formula	symmetry	system	method	average volume per atom [Å^3/atom]	measured
K2BaTa2O7	I4/mmm	pressure: 8 GPa	DFT (PBEsol)	13.7	-
InAl2PAs2	P3m1	-1% uniaxial strain along [0001]	PET-MAD-S 1.6 (machine-learned potential)	23.7	-
SnO2	P42/nmc	-	optB86b-vdW	11.5	SnO2 (P42/mnm): volume 11.91 Å³/atom (diffraction)
zinc-blende AlP	F-43m	-0.5% biaxial strain in the (110) plane	GFN1-xTB (tight binding)	21.4	-
HfSeS	P-3m1	superlattice with 2/2 periodicity	r2SCAN+D3(BJ)	23.6	-
Ca2HfSnO6	C2/m	-	DFT (LDA)	12.3	-
TiNb2Mo3	P4/mmm	-	r2SCAN+SOC	16.4	-
ordered In0.8Al0.2P0.2Sb0.8	R3m	-	SOGGA	31.3	-
ordered InP0.875As0.125	F-43m	-	PET-MAD-S 1.6+D3(BJ) (machine-learned potential)	25.7	-
MoTaC2	P63/mmc	-	DFT (r2SCAN)	11.0	-
MoPt2Ni	P4/mmm	-	DFT (LDA)	13.6	-
Li3PSe4	Pmn21	-	DFT (r2SCAN)	23.2	-
Cs2ZnH4	I4/mmm	-	DFT (PBEsol)	17.4	-
Ba2H3Br	P-3m1	-	mBEEF	22.8	volume 21.56 Å³/atom (diffraction)
Ir4Sn7Pb	P-43m	-	PET-MAD-S 1.6 (machine-learned potential)	21.9	-
half-Heusler TaIrGe	-	(110) biaxial strain, ε = -2%	SCAN+rVV10	16.9	-
NiCoO2	R-3m	(0001) biaxial strain, ε = +3.6%	MACE-MPA-0 (machine-learned potential)	11.1	-
Mg2CdZn3Te6	P3m1	-	DFT (PBEsol)	30.7	-
RuSi	Pnma	-	DFT (PBEsol)	13.3	-
In4NPAs2	P-42m	-	r2SCAN+D3(BJ)	23.8	-
LiTaOsPb	F-43m	-	DFT (PBEsol)	16.2	-
Bi4As2Se3	P-3m1	uniaxial strain ∥ [1-100]: -3%	HSE06+D3	27.6	-
BiInSb2S6	Cm	at 2 GPa	PET-OMat-S+D3(BJ) (machine-learned potential)	22.8	-
L10 FePt	P4/mmm	uniaxial strain ∥ [100]: +1%	DFT (r2SCAN)	14.0	unstrained FePt (P4/mmm): volume 13.80 Å³/atom (diffraction)
Rb2GeAs2	Ibam	-	DFT (r2SCAN)	33.8	-
HfTiNS	P63mc	-	rev-vdW-DF2	13.2	-
BiS2	C2/c	-	DFT (r2SCAN)	25.3	-
MoWO5	Amm2	-	DFT (PBEsol)	13.0	-
YScO3	Pnma	-	SevenNet-l3i5 (machine-learned potential)	12.6	-
Ag3Ga3S3Te2Se	P31m	-	r2SCAN+D3(BJ)	24.1	-
IrPdAl4	C2/m	-	r2SCAN+SOC	14.4	-
K2TlPO4	Imm2	-	r2SCAN+D3(BJ)-ATM	16.9	-